Simulation summary

HgPtO3 in Cmcm (at 4 GPa) was studied in PBE, where its volume equals 12.2 Å3/atom.

Within GFN1-xTB (tight binding), WMoS4 in P-6m2 ((0001) plane strained biaxially by +3%) (remark: doubtful: it relaxed to a cell whose proportions differ from the given one's by over 8%) is found to have a conduction-band effective mass of 0.78 m₀.

Mg3CdZn2O6 in P3m1 was studied in PET-OMat-S+D3(BJ) (machine-learned potential), where its volume equals 10.2 Å3/atom.

Pd2Cu3 in P4/mmm (+2.25% shear, axes [110] and [001]) was studied in PET-MAD-S 1.6 (machine-learned potential), where its strain-induced change in total energy equals 1.921 meV atom⁻¹ and its τ_shear equals 2.169 GPa.

CuPt-ordered InGaSb2 was studied in LDA, where its a-axis lattice constant equals 4.408 Å, its lattice parameter c equals 21.65 Å, its density equals 5.851 g/cm^3 and its mean NN distance equals 2.661 Å.

Rb2LuAgI6 in Fm-3m was studied in PET-OMAD-S+D3(BJ) (machine-learned potential) (remark: without LO-TO splitting), where its highest optical phonon frequency at Γ equals 147 1/cm.

Cr6RuPdN2 in P4/mmm was studied in PBE, where its formation enthalpy equals -0.20 eV per atom.

CsCuI3 in P63/mmc was studied in PBEsol, where its a-axis lattice constant equals 7.732 Å, its lattice parameter c equals 6.767 Å, its density equals 5.472 g/cm^3 and its mean NN distance equals 2.995 Å.

HfZrSi4 in P2/c was studied in PBE, where its volume equals 16.4 Å3/atom.

WPt in Pmma ((100) plane strained biaxially by -2%) was studied in r²SCAN, where its density of states N(E) averaged over approximately EF ± 0.2 eV equals 0.570 states/eV per atom, its average Fermi velocity equals 4.508 10⁵ m/s, its strain-induced change in total energy equals 27.04 meV atom⁻¹ and its mean in-plane normal stress in the tension-positive convention equals -14.94 GPa.

Within PBEsol, Hf2ZrTiO8 in Pm (uniaxial strain ε = -1.2% along [001]) (remark: doubtful) is found to have a harmonic mean of the directional hole effective masses of 1.395 m₀.

Ge5C3 in P3m1 (at 8 GPa) was studied in GFN1-xTB (tight binding), where its calculated band gap equals 0.00 eV.

In experiments on BaZrO3 (cubic perovskite, Pm-3m) at ambient pressure, the highest zone-centre phonon is 516 cm⁻¹ (single crystal, infrared reflectivity with Kramers-Kronig analysis). Within LDA, cubic perovskite BaZrO3 (at 4 GPa) (remark: without LO-TO splitting) is found to have a highest optical phonon frequency at Γ of 554 1/cm.

Mn2CoNiSb2 in R3m (at 12 GPa) was studied in PBEsol, where its net spin moment equals 1.17 μ_B/atom.

NaCl-type CsF ((001) plane strained biaxially by +3%) was studied in r²SCAN, where its calculated direct gap Eg,dir equals 6.061 eV.

Within MACE-MPA-0 (machine-learned potential), GaB6P7 in R3m is found to have a wavenumber of the lowest-lying optical phonon at the Brillouin zone centre (negative if imaginary) of 65.81 1/cm.

Within revPBE+D3(BJ), a two-dimensional crystal of AlN is found to have a harmonic mean of the directional hole effective masses of 1.487 m₀.

Within PBEsol, RuCuAl4 in P4/mmm ((110) plane strained biaxially by -0.75%) is found to have a volume of 16.3 Å3/atom.

A two-dimensional crystal of VAsBr (biaxial in-plane strain ε = +1%) was studied in PBE (remark: doubtful: the smearing may have much effect on the result), where its ionisation energy equals 4.04 eV.

Co2OTe in P3m1 (uniaxial strain ε = +1.2% along [11-20]) was studied in PBEsol, where its density of states N(E) averaged over approximately EF ± 0.2 eV equals 0.719 states/eV per atom, its average Fermi velocity equals 1.858 10⁵ m/s, its DOS spin polarization near EF equals -29.47 %, its maximum local spin moment equals 2.072 Bohr magnetons, its strain-induced change in total energy equals 0.443 meV atom⁻¹ and its uniaxial stress (tension positive) equals 0.780 GPa.

Within MACE-MPA-0 (machine-learned potential), LiMgPt4 in P-6 (+3.6% biaxial strain in the (0001) plane) is found to have a strain-induced change in total energy of 31.54 meV atom⁻¹ and a mean in-plane normal stress in the tension-positive convention of 8.286 GPa.

Within PBEsol, Pb4SSeTe2 in C2/m is found to have a formation enthalpy of -0.45 eV per atom.

When AlP (F-43m) is measured, the band gap is 2.45 eV (300 K, indirect). Within B3LYP, B3 AlP is found to have a calculated band gap of 2.97 eV.

Within PET-MAD-S 1.6 (machine-learned potential), Ag6SnBi in Pmm2 is found to have a bulk elastic modulus of 84 GPa.

H2TaVS6 in R3 was studied in PBE+D3(BJ), where its formation enthalpy equals -0.49 eV per atom.

When CO2 (solid, Pa-3) is measured, the density is 1.6 g/cm³. α-cristobalite-like CO2 in P41212 was studied in PBEsol, where its a-axis lattice constant equals 4.029 Å, its lattice parameter c equals 5.596 Å, its density equals 3.219 g/cm^3, its mean NN distance equals 1.374 Å, its shortest center-to-vertex distance in the O coordination polyhedron equals 1.374 Å and its distance from O to its farthest first-shell neighbor equals 1.417 Å.

Experimentally, ZnTe (zinc blende, F-43m) has a highest zone-centre phonon of 177 cm⁻¹ (single crystal, 300 K, off-resonance Raman). Within PBEsol, wurtzite ZnTe (remark: without LO-TO splitting) is found to have a highest optical phonon frequency at Γ of 184 1/cm.

Measurements on unstrained KTaO3 (cubic perovskite, Pm-3m) find a highest zone-centre phonon of 838 cm⁻¹ (232 K, infrared reflectance). cubic perovskite KTaO3 (under uniaxial strain of -4.5% in the [111] direction, other dimensions fixed) was studied in PBE (remark: without LO-TO splitting), where its highest optical phonon frequency at Γ equals 580 1/cm.

Within r²SCAN, Li2NbSe2 in P-4m2 (P-4m2 ordered phase, 100% dissimilar pairs) is found to have an a-axis lattice constant of 4.176 Å, a lattice parameter c of 6.086 Å, a density of 4.142 g/cm^3 and a mean NN distance of 2.562 Å.

Within PBEsol, TaCrAlC in P-3m1 (at 20 GPa) is found to have a density of states N(E) averaged over approximately EF ± 0.2 eV of 0.375 states/eV per atom.

Sn2Zr3CGe4 in Imm2 was studied in r²SCAN, where its formation enthalpy equals 0.20 eV per atom.

PbSrHfZrO6 in F-43m was studied in PBEsol, where its formation enthalpy equals -2.98 eV per atom.